- Ca2Ga4SnGe (Cmmm): vdW-DF2 atomic volume 24.9 Å³ per atom
- Sc2NiRuGa2 (Pmma), 1 + 1 superlattice: PBEsol formation energy from the elements -0.62 eV atom⁻¹
- Fe1 Ru1 Si4 (Pmma), 2 + 2 superlattice: r2SCAN formation energy from the elements -0.29 eV atom⁻¹
- Ti2Au (I4/mmm): HSE06 calculated electronic band gap 0.00 eV
- ordered Sr$_{0.5}$Ca$_{0.5}$NiSnGe$_{2}$ (Aem2), 2 + 2 superlattice: r2SCAN density of electronic states g(E) within roughly 0.4 eV on either side of the Fermi level 0.331 states/eV per atom
- Zr3Ru2Ir (P4/mmm): r²SCAN+rVV10 density of electronic states g(E) within roughly 0.4 eV on either side of the Fermi level 0.587 states/eV per atom
- Pd4CoNi (P4/nmm): PET-OMat-S (machine-learned potential) formation energy from the elements 0.00 eV atom⁻¹
- Au2 Cr3 V3 (R32), 1 + 1 superlattice: PBEsol degree of spin polarisation around E$_{F}$ -7.47 %
- wurtzite mercury(II) telluride: PBEsol c$_{44}$ 11.45 GPa, Hill-averaged Poisson ratio 0.351, polycrystalline longitudinal elastic wave velocity v$_{l}$ 2.756 km s⁻¹, transverse acoustic velocity v$_{T}$ in polycrystalline form 1.319 km s⁻¹, Debye temperature from elastic wave velocities 135.5 K [measured: HgTe (F-43m): Poisson's ratio = 0.35 (290 K, Hill average from single-crystal stiffnesses), longitudinal speed of sound = 2.76 km/s (298 K); HgTe (sphalerite, F-43m): Debye temperature = 142 K (0 K)]
- Bi1 Sb1 Sc2 (P3m1), 2 + 2 superlattice: PBEsol atomic volume 25.6 Å³ per atom
- hafnium diantimonide (P4/nmm): r2SCAN atomic volume 24.2 Å³ per atom [measured: HfSb2 (Pnnm): volume = 24.00 Å³/atom (diffraction)]
- HfW2N (P4/nmm): TPSS (remark: doubtful: it includes the strain energy of another functional's geometry) formation energy from the elements -0.86 eV atom⁻¹
- Hf2CoPd (Amm2): PBEsol formation energy from the elements -0.54 eV atom⁻¹
- ordered Pd$_{3}$Se$_{0.5}$S$_{0.5}$ (C2/m), 2 + 2 superlattice: r²SCAN+SOC density of electronic states g(E) within roughly 0.4 eV on either side of the Fermi level 0.512 states/eV per atom
- hexagonal iron monogermanide: PBEsol magnetic moment per atom 0.64 Bohr magnetons per atom [measured: FeGe (cubic B20, P213): saturation moment per atom = 0.5 μB]
- C49 hafnium digermanide: PBEsol formation energy from the elements -0.57 eV atom⁻¹